Computed values

Within GGA-PBEsol, RhHg4 (Im-3m) is found to have a volume of 23.8 Å³ per atom. LiRbP (I4/mmm, tetragonal) was studied in HSE, where its theoretical least direct gap equals 0.88 eV. InAg2S2Cl (Cmc21, orthorhombic) was studied in r2SCAN+rVV10, where its density equals 4.93 g/cm³, its energy above competing phases equals 39 meV/atom and its cohesive energy equals 3.31 eV/atom. GaAgSiS4 (I-4, tetragonal) was studied in r²SCAN, where its theoretical band gap equals 2.74 eV. Within r²SCAN, rock-salt YSb (Fm-3m) is found to have a phonon-limited resistivity at 300 K of 24.3 μΩ cm. Sn2Pt3Li (P-3m1, trigonal) was studied in r²SCAN, where its plasma energy in r2SCAN equals 6.25 eV, its resistivity at 300 K of a square wire 8 nm wide in r2SCAN equals 19.4 μΩ cm, its phonon-limited resistivity at 77 K by Ziman's formula in r2SCAN equals 2.49 μΩ cm, its rise of the phonon-limited resistivity with temperature at 300 K in r2SCAN equals 0.34 % per K, its Drude lifetime of the electrons at 300 K in r2SCAN equals 11.2 fs and its ratio of the highest to the lowest resistivity by direction equals 2.13. Sr2H2ICl (P4mm, tetragonal) was studied in r²SCAN, where its formation energy equals -1.58 eV per atom. FeLi2O3 (C2/m, monoclinic) was studied in r²SCAN, where its theoretical band gap equals 0.21 eV. Within r²SCAN, Ni2CaNaO4 (P2/m, monoclinic) is found to have a formation energy of -1.73 eV per atom. LaThN2Br (C2/m) was studied in HSE, where its theoretical band gap equals 2.51 eV. K3InBr2Cl2 (Cmmm) was studied in r2SCAN+rVV10, where its density equals 2.90 g/cm³, its energy above competing phases equals 43 meV/atom and its cohesive energy equals 3.16 eV/atom. RbTiO2(OH) (Ama2) was studied in r²SCAN, where its volume equals 15.5 Å³ per atom. Within HSE, Bi2Au3K3 (R-3m, rhombohedral) is found to have a theoretical least direct gap of 1.22 eV. Nb2Sn (I4/mmm) was studied in r²SCAN, where its theoretical band gap equals 0.00 eV. Within r2SCAN+rVV10, ZrGe3 (Cmcm) is found to have a magnetic moment of 0.00 μB per atom. Within r²SCAN, Zn4Cu2PdYb2 (C2/m, monoclinic) is found to have a density of 9.37 g/cm³, an energy above competing phases of 56 meV/atom, a cohesive energy of 2.80 eV/atom and a states at Fermi level of 0.58 per eV per atom. Within r²SCAN, Dy2Tl5In (P4/mmm) is found to have a formation energy of -0.34 eV per atom. Within anisotropic Eliashberg theory in PBEsol, Ir2MgSc (Fm-3m, cubic) is found to have a superconducting temperature by anisotropic Eliashberg theory of 0.0 K. YN (P63/mmc) (no spin) was studied in r²SCAN, where its volume equals 17.1 Å³ per atom. Experimentally, YN (Fm-3m) has a volume of 14.65 Å³/atom (diffraction). Within r2SCAN+rVV10, ZnO2H2 (P-3m1, trigonal) is found to have a density of 4.18 g/cm³, an energy above competing phases of 17 meV/atom and a cohesive energy of 3.70 eV/atom. Experiment gives ZnO2H2 (P-3m1) a density of 4 g/cm³ (CdI2 type (C6), high-pressure form, powder, synthesised above 120 kbar at 400 C). ScRbSe2 (R-3m, rhombohedral) was studied in r2SCAN+rVV10, where its magnetic moment equals 0.00 μB per atom. CdPo (F-43m) was studied in r2SCAN+rVV10, where its volume equals 37.7 Å³ per atom. Experimentally, CdPo (F-43m) has a volume of 37.01 Å³/atom (diffraction). AgBaTeCl (P4/nmm, tetragonal) was studied in HSE, where its theoretical least direct gap equals 2.19 eV. Within GGA-PBE, Rh3CoCe2 (R-3m, rhombohedral) is found to have a formation energy of -0.59 eV per atom. Ga2CaAs2 (R-3m, rhombohedral) was studied in HSE, where its theoretical least direct gap equals 0.44 eV, its density equals 4.73 g/cm³ and its energy above competing phases equals -18 meV/atom. In experiments on Ga2CaAs2 (trigonal), the density is 4.793 g/cm³ (200 K, calculated from X-ray cell). AsF3 (Pna21, orthorhombic) was studied in r²SCAN, where its largest coupling of a longitudinal thickness vibration equals 21.4 %, its largest longitudinal piezoelectric stress coefficient equals 0.44 C/m², its largest transverse coefficient e31,f of a clamped film equals 0.04 C/m², its largest harvesting figure e31,f²/ε equals 0.1 GPa, its hydrostatic piezoelectric coefficient equals 20.9 pC/N and its least principal strain coefficient in a field along the polar axis equals -0.1 pC/N. Pd2RbSe3 (P-3m1, trigonal) was studied in r2SCAN+rVV10, where its lowest optical vibration at Γ equals 47 cm⁻¹ and its highest vibration at Γ, with the longitudinal shift equals 254 cm⁻¹. InZnAsTe (Pmn21, orthorhombic) was studied in r2SCAN+rVV10, where its theoretical Kane energy of the transition across the least direct gap equals 14.04 eV. Au2NaK3As2 (P21/m, monoclinic) (gap: HSE06, wavelength: 1550, thickness: 500) was studied in r2SCAN+rVV10 with independent particles and HSE06's gap, at 1550 nm, where its refractive index at 1550 nm, if that lies below the direct gap equals 2.91 and its birefringence at 1550 nm, if that lies below the direct gap equals 0.869. ZnRbPS4 (I-4, tetragonal) was studied in HSE, where its theoretical band gap equals 3.79 eV. NaMgF3 (Pnma) was studied in r2SCAN+rVV10, where its density equals 3.16 g/cm³, its energy above competing phases equals -26 meV/atom and its cohesive energy equals 4.67 eV/atom. When NaMgF3 (Pnma) is measured, the density is 3.06 g/cm³ (orthorhombic perovskite (neighborite)). ScO(OH) (Pmn21) was studied in r²SCAN, where its largest coupling of a longitudinal thickness vibration equals 4.3 %, its largest longitudinal piezoelectric strain coefficient equals 4.8 pC/N, its largest longitudinal piezoelectric stress coefficient equals 1.17 C/m², its largest longitudinal piezoelectric voltage coefficient equals 35.2 mV m/N, its hydrostatic piezoelectric coefficient equals 5.0 pC/N and its largest piezoelectric shear coefficient equals 5.0 pC/N.